DFT results

Within CHGNet 0.3.0 (machine-learned potential), the Nb-Ni compound Nb3Ni4 [I4/mmm, no. 139] (biaxially strained by +0.75% in the (110) plane) is found to have a mean atomic volume of 14.1 Å³/atom.

huntite-type YAl3B4O12 (16 GPa) was studied in HLE17 (remark: doubtful), where its hole conductivity effective mass (directional harmonic mean) equals 9.077 mₑ.

V4Mo [R-3m] was studied in PET-OMat-S (machine-learned potential), where its E_f equals -0.06 eV/atom.

Within r2SCANh, the lead hafnium sulfide Pb3Hf2S7 [I4/mmm, no. 139] is found to have a calculated smallest direct gap of 2.132 eV.

As measured, NiFe (alloy, Fm-3m) has a saturation moment per atom of 1.64 μB (magnetic induction). tetrataenite (NiFe) was studied in GAM (remark: not the ground state), where its net magnetic moment μ equals 0.00 μB per atom.

Within r²SCAN, the magnesium chromium cobalt boride MgCrCo2B4 [Pmmm, no. 47] is found to have a density of states within about 0.2 eV of the Fermi energy of 0.451 states/eV per atom.

Within HSE06, Zr3SiAs [Cmcm, no. 63] is found to have a mean atomic volume of 20.7 Å³/atom.

the Ta-Mo-Rh compound TaMoRh2 [P4/mmm, no. 123] (7.5 GPa) was studied in r²SCAN, where its lattice constant a equals 2.765 Å, its unit cell dimension c equals 23.08 Å, its volumetric mass density equals 13.63 g cm⁻³, its mean nearest-neighbour distance equals 2.730 Å, its min. Ta–1NN distance equals 2.757 Å and its longest Ta bond length in the first coordination shell equals 2.782 Å.

the vanadium nickel germanide VNiGe [P-6m2, no. 187] was studied in r²SCAN, where its volumetric mass density equals 7.976 g cm⁻³, its mean nearest-neighbour distance equals 2.438 Å, its lattice constant a equals 4.008 Å, its unit cell dimension c equals 2.727 Å and its d_min(Ni–any atom) equals 2.314 Å.

Within r²SCAN, the Ti-Ir-Pd-In compound Ti3IrPdIn3 [P-6, no. 174] is found to have a lattice constant a of 7.350 Å, a unit cell dimension c of 3.072 Å, a volumetric mass density of 9.088 g cm⁻³ and a mean nearest-neighbour distance of 2.719 Å.

Within PET-OMAD-S (machine-learned potential), the magnesium mercury lead phosphide MgHgPb2P4 [I-4, no. 82] (lattice fixed to that of MgHgSn2P4) is found to have a bulk modulus B0 of 69 GPa.

Within BEEF-vdW, SiGe10C3 [Imm2] (remark: doubtful) is found to have a density of states within about 0.4 eV of the Fermi energy of 0.147 states/eV per atom.

LiSb3O4Br2 [Amm2, no. 38] was studied in PBEsol, where its E_f equals -1.38 eV/atom.

Within PBEsol, the vanadium sulfide V5S8 [C2/m, no. 12] (biaxially strained by +0.5% in the (100) plane) is found to have a mean atomic volume of 15.7 Å³/atom.

Within r²SCAN, Ga4Al3InAs6Sb2 [Cm, no. 8] (+1.2% [100] uniaxial strain) is found to have an electron effective mass of 0.07 mₑ.

In experiments on Br (Cmce) at ambient pressure, the volume is 32.99 Å³/atom (170 K, diffraction). Within vdW-DF3-opt1, Br [C2/m, no. 12] (4 GPa) is found to have a mean atomic volume of 25.9 Å³/atom.

the Co-Pd-Zn compound CoPd2Zn [P4mm, no. 99] (biaxially strained by -0.75% in the (001) plane) was studied in r²SCAN, where its mean atomic volume equals 13.5 Å³/atom.

WMo3O8 [Immm] was studied in r²SCAN, where its volumetric mass density equals 7.498 g cm⁻³, its mean nearest-neighbour distance equals 1.972 Å, its lattice constant a equals 5.483 Å, its unit-cell parameter b equals 6.944 Å, its unit cell dimension c equals 6.976 Å and its Mo-site bond length averaged over the 6 nearest neighbours equals 2.023 Å.

Mn2AlB2 MAB phase [Cmmm] (spins 120° spiral) was studied in LDA (remark: doubtful), where its energy difference ΔE with respect to the FM-initialised solution equals -0.001 meV per Mn atom.

the gallium aluminum arsenide GaAlAs2 [P-4m2, no. 115] ([100], [001] shear strain component = +5.4%) was studied in GW (G0W0@PBE), where its calculated smallest direct gap equals 1.563 eV.

Mg2TeO5 [Cmcm, no. 63] was studied in SCAN, where its calculated smallest direct gap equals 2.938 eV.

the W-Co-Cu-Al compound W2CoCuAl4 [R-3m, no. 166] was studied in r²SCAN, where its mean atomic volume equals 13.7 Å³/atom.

InAt [Fm-3m, no. 225] was studied in DD-r2SCANH, where its calculated smallest direct gap equals 1.411 eV.

Within SevenNet-0 (machine-learned potential), the La-Co-Ni-Ga compound LaCoNiGa5 [C2/c, no. 15] is found to have an E_f of -0.50 eV/atom.

Within r²SCAN, In4GaAlP6 [Cm] (on the lattice of In4GaAlAs6) is found to have a mean nearest-neighbour distance of 2.557 Å and a P-site bond length averaged over the 4 nearest neighbours of 2.583 Å.

Within HSE06+D3(BJ), C46H44N6Se2 [P-1] (remark: doubtful: it includes the strain energy of another functional's geometry) is found to have an E_f of 0.02 eV/atom.

Within HSE06, the titanium niobium tin arsenide TiNbSn2As2 [P4mm, no. 99] (biaxially strained by +1.5% in the (001) plane) is found to have a mean atomic volume of 20.0 Å³/atom.

SrGeBr6 [Fm-3m, no. 225] was studied in rev-vdW-DF2, where its C11 equals 50.17 GPa, its C12 equals 3.78 GPa and its C44 equals -0.01 GPa.

Ru6Al4SiGe [C2/m, no. 12] (-0.5% [100] uniaxial strain) was studied in r²SCAN, where its calculated bandgap equals 0.00 eV.

Within r2SCANh, Ag2HfSO6 [Fm-3m, no. 225] (2.5 GPa) is found to have a calculated smallest direct gap of 4.060 eV.

Within LDA, the Sr-Y-Mg-Pd compound SrYMg4Pd2 [Amm2, no. 38] is found to have a density of states within about 0.2 eV of the Fermi energy of 0.602 states/eV per atom.

As measured, unstrained TaCo2Al (Fm-3m) has an ordered moment of 0.75 μB (for Co). Within vdW-DF-cx, L21 TaCo2Al (+2% biaxial strain in (110), no Poisson relaxation) is found to have a density of states within about 0.2 eV of the Fermi energy of 0.590 states/eV per atom, a mean carrier speed at the Fermi energy of 2.510 10⁵ m/s, a spin polarisation near the Fermi level of 1.73 % and a largest on-site spin moment of 0.881 μ_B.